ordered Zn<sub>0.25</sub>Mg<sub>0.75</sub> (space group No. 187) by r2SCAN meta-GGA => V/N 20.3 Å3/atom
Ga<sub>3</sub>P<sub>2</sub>As (space group No. 115) by GFN1-xTB (tight binding) => V/N 23.0 Å3/atom
ordered PtSi<sub>0.25</sub>Ge<sub>0.75</sub> (space group No. 25) by r2SCAN meta-GGA => V/N 19.9 Å3/atom
Ga<sub>2</sub>AlInTeSe<sub>3</sub> (space group No. 8), -0.8% biaxial strain parallel to (100) by r²SCAN+D3(BJ) => V/N 27.3 Å3/atom
AlOsCl<sub>6</sub> (space group No. 166) by DFT (PBEsol) (remark: not the ground state) => V/N 33.5 Å3/atom
Ca<sub>2</sub>Ba<sub>2</sub>SiGeO<sub>8</sub> (space group No. 6) by r2SCAN meta-GGA => V/N 15.6 Å3/atom
cubic CaGeO<sub>3</sub> perovskite by r²SCAN+D3(BJ) => V/N 10.3 Å3/atom; vs experiment: CaGeO3 (Pnma): volume = 10.32 Å³/atom (diffraction)
Au<sub>3</sub>Nb (space group No. 166) by r2SCAN meta-GGA (remark: doubtful: it relaxed to a cell whose proportions differ from the given one's by over 8%) => V/N 17.9 Å3/atom
HfV5C3N3 (space group P3m1) by DFT (PBEsol) => V/N 9.1 Å3/atom
SrAuGe3 (space group I4mm) by r2SCAN meta-GGA => V/N 21.7 Å3/atom
PtRuZrSc (space group No. 216) by DFT (PBEsol) => V/N 17.1 Å3/atom
GaCdAuTe<sub>3</sub> (space group No. 1) by DFT (PBEsol) (remark: doubtful: it relaxed to a cell whose proportions differ from the given one's by over 8%) => V/N 31.1 Å3/atom
SnW<sub>3</sub>S<sub>6</sub>Se<sub>2</sub> (space group No. 156) by GFN1-xTB (tight binding) (remark: doubtful: it relaxed to a cell whose proportions differ from the given one's by over 8%) => V/N 17.4 Å3/atom
FeRbSe<sub>2</sub> (space group No. 15), -0.8% biaxial strain parallel to (010) by MACE-MPA-0 (machine-learned potential) => V/N 28.5 Å3/atom
SnGeSTe (space group No. 160), +2.4% biaxial strain parallel to (0001) by MACE-MPA-0 (machine-learned potential) => V/N 27.8 Å3/atom
ZnSrLiF<sub>6</sub> (space group No. 149), +1.5% biaxial strain parallel to (0001) by HISS => V/N 13.6 Å3/atom
Nb<sub>2</sub>CaO<sub>6</sub> (space group No. 12) by HSEsol => V/N 13.4 Å3/atom; vs experiment: Nb2CaO6 (Pbcn): volume = 12.41 Å³/atom (diffraction)
SnCdSeO<sub>6</sub> (space group No. 149) by LDA+U => V/N 11.7 Å3/atom
InGa2NAs2 (space group Imm2) by DFT-LDA => V/N 19.5 Å3/atom
IrLaAs (space group No. 109), +2% biaxial strain parallel to (100) by PET-MAD-S 1.6 (machine-learned potential) => V/N 22.4 Å3/atom
Si7C (space group Amm2) by HSEsol => V/N 17.1 Å3/atom
Ir<sub>3</sub>LaGe<sub>2</sub> (space group No. 191) by r²SCAN+rVV10 => V/N 17.6 Å3/atom
SnLiCsBr<sub>6</sub> (space group No. 149) by r2SCAN meta-GGA => V/N 38.2 Å3/atom
K<sub>2</sub>SCl<sub>4</sub>Br<sub>2</sub> (space group No. 87) by r2SCAN meta-GGA => V/N 27.6 Å3/atom